Calculated properties

crystal, symmetry, case, theory, remark, result, observed
CaAu3Sn3, P21/m, "(110)-oriented surface, thickness t = 8.0 Å", GGA-PBEsol, -, surface energy 0.64 J/m^2, -
InGa2Al3P6, R3, -, HSE12s, -, theoretical bandgap energy 2.26 eV, -
MgZnO2, P-4m2, "(100) surface, 11.3 Å film", rigid-ion Morse (force field), -, surface energy 1.28 J/m^2, -
Fe2ZnAl, I-4m2, "(100)-oriented surface, thickness t = 3.6 Å", r2SCAN+rVV10, -, total magnetic moment per atom 1.20 μ_B/atom, -
BaMgCu, P4/nmm, "(100)-oriented surface, thickness t = 4.3 Å", LDA, -, density of states within about 0.2 eV of the Fermi energy 0.911 states/eV per atom, -
WMoIr3Co3, P-6m2, "Pd substituting for Co, 1 in 9", HSE, -, density of states within about 0.4 eV of the Fermi energy 0.327 states/eV per atom; near-E_F spin polarization 11.17 %; total magnetic moment per cell 13.4 μB; maximum site-projected spin moment 2.026 μB, -
Ta2Ru, P-3m1, "Nb incorporated on the Ta sublattice (next to 5 Ru and 3 Ta), sublattice concentration 1/24", r²SCAN, -, substitution energy E_sub 0.17 eV, -
Zn3S2Te, P3m1, -, LDA, -, theoretical E_LUMO − E_HOMO 0.192 eV, -
ordered Mg0.2Cd0.4Hg0.4Se, I-4m2, "(100)-oriented surface, thickness t = 8.6 Å", GGA-PBEsol, -, valence band maximum below the vacuum level 5.54 eV, -
Ga2Te5, I4/m, -, DD-PBE0, -, theoretical max. energy gap near E_F 1.396 eV; theoretical E_LUMO − E_HOMO 1.396 eV, "Ga2Te5 (I4/m): smallest direct gap 1.36 eV (film, optical absorption corrected for scattering)"
Ti2Ni3Si4, Cmce, "(110) surface, 7.0 Å film", r2SCAN+rVV10, -, work function φ 4.70 eV, -
Y2Se3, R-3c, -, PET-OMat-S (machine-learned potential), -, B_0 58 GPa, -
Fe2Mn, P-3m1, -, GGA-PBEsol, -, total magnetic moment per atom 1.63 μ_B/atom, -
orthorhombic Mo2C, -, "(110)-oriented surface, thickness t = 3.7 Å", SevenNet-l3i5 (machine-learned potential), -, surface energy 2.83 J/m^2, -
Yb2FeS4, I41/amd, "Cu incorporated on the Fe sublattice, sublattice concentration 1/4", r²SCAN, 4f moments left out, density of states within about 0.4 eV of the Fermi energy 0.238 states/eV per atom; near-E_F spin polarization -77.36 %; total magnetic moment per cell 13 μB; maximum site-projected spin moment 3.508 μB, -
Mg3MoO6, R3, "neutral Mg on the Mo site, pure-element reservoirs, 70-atom supercell", optB88-vdW, doubtful: it includes the strain energy of another functional's geometry, defect formation energy 7.56 eV, -
NiAuIn2, P-3m1, "(11-20)-oriented surface, thickness t = 8.3 Å", HSE, -, theoretical bandgap energy 0.00 eV, -
ordered Hg0.75Zn0.25S, P-43m, "neutral native S interstitial, 32 atoms/cell", HSE, -, theoretical max. energy gap near E_F 0.859 eV; theoretical E_LUMO − E_HOMO 0.859 eV, -
WSi2, Cmcm, -, LDA, doubtful: it includes the strain energy of another functional's geometry, formation enthalpy -0.15 eV/atom, "WSi2 (MoSi2-type, C11b, I4/mmm): formation enthalpy -92 kJ/mol (298 K)"
LaScAl2, Fm-3m, "neutral Al vacancy, 64-atom cell, from the pure elements", PET-MAD-S 1.6 (machine-learned potential), -, defect formation energy 0.27 eV, -
LiScIrSb, F-43m, "(110) surface, 11.3 Å film", PET-OMAD-S (machine-learned potential), -, surface energy 1.08 J/m^2, -
Zr3Pd2Al, P4/mmm, "(110)-oriented surface, thickness t = 8.5 Å", r²SCAN, doubtful: it includes the strain energy of another functional's geometry, surface energy 1.60 J/m^2, -
ScTiTaO6, P42nm, -, GAM, doubtful: it includes the strain energy of another functional's geometry, formation enthalpy -2.67 eV/atom, -
LaTaO4, Cmc21, "(110)-oriented surface, thickness t = 11.4 Å", GAM, -, "theoretical direct gap E_g,dir 3.385 eV", -
ordered AlAs0.875Sb0.125, Pmm2, "Hg incorporated on the Al sublattice (site 6 of 6), sublattice concentration 1/16", r²SCAN, -, theoretical max. energy gap near E_F 1.107 eV; theoretical E_LUMO − E_HOMO 0.000 eV, -
Ni3AgSn2Bi, Cm, "(010)-oriented surface, thickness t = 6.3 Å", HSE, -, theoretical bandgap energy 0.00 eV, -
SrCaPtLi, Cm, -, PET-OMat-S (machine-learned potential), -, volume 30.3 Å^3/atom, -
Na3B20, P2/m, "F incorporated on the B sublattice (site 2 of 6), sublattice concentration 1/40", SG4, doubtful: it includes the strain energy of another functional's geometry, substitution energy E_sub 0.82 eV, -
Cr3CAs, Cmcm, -, HSE, not the ground state, density of states within about 0.2 eV of the Fermi energy 0.336 states/eV per atom; near-E_F spin polarization -3.73 %; maximum site-projected spin moment 2.674 μB, -
HfTiNbPd, P4mm, "(110)-oriented surface, thickness t = 6.9 Å", GGA-PBEsol, -, density of states within about 0.2 eV of the Fermi energy 1.389 states/eV per atom, -
famatinite-type Cu3AsSe4, -, "Cd incorporated on the Cu sublattice (site 1 of 2), doped with 16.7% cadmium", LAK, "doubtful: the average over energy may be far from the value at the Fermi level itself, and can even change the other way", density of states within about 0.4 eV of the Fermi energy 0.297 states/eV per atom, -
Pt4Pd3Al, C2/m, "In incorporated on the Al sublattice, sublattice concentration 1/4", HSE, doubtful: it includes the strain energy of another functional's geometry, substitution energy E_sub 1.37 eV, -